r²SCAN run on triclinic SnCoCl5F (P1, No. 1), at p = 0.5 GPa finished: calculated band gap = 1.58 eV
HSE06 run on rhombohedral ZnBe3S2Se2 (R3m, No. 160), -3% biaxial strain parallel to (0001) finished: calculated band gap = 2.19 eV
HSEsol run on orthorhombic Al4PdRu3 (Pmmm, No. 47) finished: calculated band gap = 0.00 eV
vdW-DF-C09 run on SnPb3Ge2Si2 (C2) finished: calculated band gap = 0.00 eV
TM run on hexagonal ZnAuTi (P63/mmc, No. 194) finished: calculated band gap = 0.00 eV
HISS run on orthorhombic GaCd2Pd (Fmmm, No. 69) finished: calculated band gap = 0.00 eV
HSE06 run on hexagonal NiMgP (P63/mmc, No. 194) finished: calculated band gap = 0.00 eV
DD-r2SCANH+SOC run on palmierite-type Ba3P2O8 finished: calculated band gap = 8.81 eV
rev-vdW-DF2 run on TaNbWSi6 (P2) finished: calculated band gap = 0.00 eV
LDA run on monoclinic BiYSr2O6 (C2/m, No. 12) finished: calculated band gap = 1.75 eV
r2SCAN-L run on tetragonal Al2Ni3AgHf2 (P-4m2, No. 115) finished: calculated band gap = 0.00 eV
GW (G0W0 from HSE06) run on tetragonal HfRb2Br6 (I4/m, No. 87) finished: calculated band gap = 5.84 eV
HSE06 run on tetragonal Zn2MgMo (P4/mmm, No. 123) finished: calculated band gap = 0.00 eV
evGW0@PBEsol run on scheelite lanthanum orthoniobate, uniaxial strain ε = +1.5% along [001] finished: calculated band gap = 6.63 eV; vs experimental value: LaNbO4 (C2/c): optical gap 4.35 eV (from a fit that allows for excitons, at an unstated temperature, by diffuse reflectance, on a powder)
r²SCAN run on hexagonal SnNbTiC (P63mc, No. 186), with the lattice vectors of TiNbGaC finished: calculated band gap = 0.00 eV
HSE06 run on orthorhombic Au4Pd6EuLa (Immm, No. 71) finished: calculated band gap = 0.00 eV
PBEsol+SOC run on TiCr3N4 (Pm-3m) (remark: not the ground state) finished: calculated band gap = 0.00 eV
LDA run on monoclinic PbSnS2 (Pm, No. 6) (remark: doubtful: the cells may differ in a second way, such as a distortion that only some of them made, so their differences needn't come from the stated change) finished: calculated band gap = 0.50 eV; vs experimental value: PbSnS2 (Pnma): optical gap 1.05 eV
HISS run on tetragonal SnCu2Ti (I4/mmm, No. 139) finished: calculated band gap = 0.00 eV
vdW-DF-cx run on tetragonal Cu7Ag (P4/mmm, No. 123) finished: calculated band gap = 0.00 eV
PBEsol run on rhombohedral SnIn2MgO6 (R3, No. 146), +1% strain along [1-100], no Poisson relaxation finished: calculated band gap = 1.72 eV
HISS run on rhombohedral AgNaF6 (R-3, No. 148) finished: calculated band gap = 4.53 eV
optPBE-vdW run on monoclinic BeMgGe2As2P2 (C2, No. 5) finished: calculated band gap = 0.61 eV
OFR2 run on tetragonal In3MgBa (I-4m2, No. 119) finished: calculated band gap = 0.00 eV